Computed values

Q: What does r2SCANh give for Ca4NiSe6 (space group R-3c)?
A: The theoretical band gap is 0.6 eV.

Task: estimate the LDA result for Cs2KVBr6 (space group Fm-3m) (AFM, alternating (111) planes) (remark: doubtful: it includes the strain energy of another functional's geometry).
Answer: energy relative to the ferromagnetic start 16.95 meV per V atom

Task: estimate the HSE06 result for Ta3Pb (space group I-42m) ((110) in-plane biaxial strain of -4.5%).
Answer: volume 19 Å³ per atom

Q: What does r2SCAN give for Ag2HgSiSTe3 (space group Cm)?
A: The hole mass (harmonic mean over directions) is 0.229 m_e.

Task: estimate the PBEsol result for NbWMo (space group C2/m) (at a pressure of 16 GPa).
Answer: volume 15 Å³ per atom

Task: estimate the r2SCAN result for Pb3MgSe4 (space group R-3m) (-1.5% uniaxial strain along [1-100]).
Answer: mean transverse strain 0.477 %

Task: estimate the PBEsol result for MnNi4Au (space group P-1) (remark: not the ground state).
Answer: net moment 0.0 μB per atom

Q: What does PBEsol give for MgCoCu2B (space group P4/mmm)?
A: The volume is 12 Å³ per atom.

Task: estimate the SevenNet-0 (machine-learned potential) result for Zn3CdSi4As6Sb2 (space group P1).
Answer: energy of formation -0.1 eV per atom

Task: estimate the RPA@r2SCAN result for NbNiSi (space group Imm2).
Answer: energy of formation -0.6 eV per atom

Task: estimate the PBEsol+DMFT result for YFe2NiGa4 (space group R-3m).
Answer: largest lasting moment of a d shell in the paramagnet 1.194 μB, largest instantaneous moment of a d shell 2.047 μB and mass enhancement of the quasiparticles 2.180

Q: What does r2SCAN give for Pb2La2ZnW2O12 (space group R-3) (remark: doubtful)?
A: The mean electron mass is 3.39 electron masses.

Task: estimate the MVS result for Pb2CdBeSe4 (space group P3m1).
Answer: mean electron mass 0.87 electron masses

Task: estimate the SevenNet-0 (machine-learned potential) result for Sc2VPO8 (space group Amm2).
Answer: lowest optical phonon at the zone centre (negative if imaginary) 127.8 cm⁻¹

Task: estimate the LDA result for 1T-Gd2CCl2 (space group P-3m1).
Answer: mean electron mass 0.30 electron masses

Task: estimate the N12-SX result for In2AlGaS4 (space group C2).
Answer: theoretical band gap 1.0 eV

Q: What does HSE06 give for α-SrSiO3?
A: The theoretical smallest direct gap is 6.478 eV.

Task: estimate the HSE06 result for ordered Ba0.8Ca0.2O (space group I4/m).
Answer: energy of formation -2.6 eV per atom

Q: What does SCAN give for W3Cr2 (space group P4/mmm)?
A: The theoretical band gap is 0.0 eV.

Task: estimate the SevenNet-l3i5 (machine-learned potential) result for BaSrLa2N2O2 (space group R3m) (ordered, space group R3m, 10% unlike pairs).
Answer: energy of formation -1.9 eV per atom

Q: What does WC give for CuCrO2 (space group P6_3/mmc) (collinear uudd ordering)?
A: The largest spin moment on one atom is 2.662 μB and the energy relative to the parallel start is -1.541 meV per Cr atom.
As measured, CuCrO2 (R-3m) has an ordered moment of 2.8 μB (single crystal, for Cr, 5 K, neutron diffraction).

Q: What does LDA give for Pd5Al (space group Pmmn)?
A: The density of states within about 0.4 eV of the Fermi level is 0.873 states/eV per atom.

Task: estimate the PBEsol+D3(BJ) result for ordered GaTe0.625Se0.375 (space group Pm) (ordered, space group Pm, 19% unlike pairs) (remark: doubtful: it includes the strain energy of another functional's geometry).
Answer: energy of formation -0.3 eV per atom

Task: estimate the HSE12 result for ZnCN2 (space group R-3m).
Answer: theoretical smallest direct gap 5.162 eV and median energy of the optical transitions 9.005 eV

Task: estimate the LDA result for C10H34N4Rb2O22P4 (space group P-1) (remark: doubtful: it includes the strain energy of another functional's geometry).
Answer: energy of formation -1.1 eV per atom

Task: estimate the TPSS result for Sr3Ca5Ni2S12 (space group R32).
Answer: theoretical smallest direct gap 0.445 eV

Task: estimate the revTPSS result for Au2Te2Se (space group C2/m) (remark: doubtful: the cells may differ in a second way, such as a distortion that only some of them made, so their differences needn't come from the stated change).
Answer: density of states within about 0.2 eV of the Fermi level 0.491 states/eV per atom

Q: What does HSE06 give for ZnGe2O5 (space group P-1)?
A: The theoretical band gap is 4.1 eV.

Q: What does PBEsol+DMFT give for Hf4Ni3Co (space group Pmmm)?
A: The theoretical band gap is 0.0 eV.

Task: estimate the HSE12 result for MnRuZn4 (space group Immm) (remark: not the ground state).
Answer: volume 14 Å³ per atom

Task: estimate the r2SCAN result for Ag2ZnSiSe2Te2 (space group C2) (+2% [100] uniaxial strain).
Answer: volume 27 Å³ per atom

Q: What does PBEsol give for NaLuTe2 (space group R-3m)?
A: The bulk modulus is 33 GPa.